Simulation summary

| Compound | Space group | Case | measured | Theory | Volume [Å³/atom] |
|---|---|---|---|---|---|
| Cs2Ag2Br5I | Fmm2, No. 42 | - | - | PET-OMat-S (machine-learned potential) | 36.6 |
| L12 ScAl3 | Pm-3m | - | - | SevenNet-l3i5 (machine-learned potential) | 17.4 |
| α-cristobalite silica | P4_12_12, No. 92 | +3.6% equibiaxial strain in (001) | unstrained SiO2 (P41212): volume = 14.40 Å³/atom (338 K, diffraction) | revPBE+D3(BJ) | 13.9 |
| TaMoC2 | P4/mmm | - | - | AM05 | 10.5 |
| scandium tantalate (ScTaO4) | C2/c, No. 15 | - | - | PBEsol | 10.9 |
| vanadium carbide V4C | Pm-3m, No. 221 | - | - | PBE | 12.5 |
| WMoTe4 | Pmn21 | - | - | PBE+D3(BJ) | 24.5 |
| Mg | Im-3m | - | Mg (P63/mmc): volume = 23.79 Å³/atom (diffraction) | PBEsol | 22.5 |
| ordered Ge0.125Si0.875 | Pmm2, No. 25 | - | - | LDA | 19.8 |
| lithium iron phosphide LiFeP | P4/nmm, No. 129 | - | - | r2SCAN | 13.1 |
| ordered MoS1.5Te0.5 | Imm2, No. 44 | +1.5% equibiaxial strain in (010) | - | PBE+D3(BJ) | 19.5 |
| La4N2O3 | P-6m2 | at 4.5 GPa | - | PET-OMat-S (machine-learned potential) | 17.6 |
| hafnium zirconium titanium oxide Hf2ZrTiO8 | C222, No. 21 | +0.5% equibiaxial strain in (001) | - | PBEsol | 13.4 |
| ordered Si0.5Ge0.5 | P-6m2, No. 187 | - | - | PET-MAD-S 1.6 (machine-learned potential) | 21.4 |
| MgCdZnO3 | Cm | - | - | LDA | 12.9 |
| bismuth ruthenium oxide BiRuO3 | P4mm, No. 99 | - | - | rev-vdW-DF2 | 12.8 |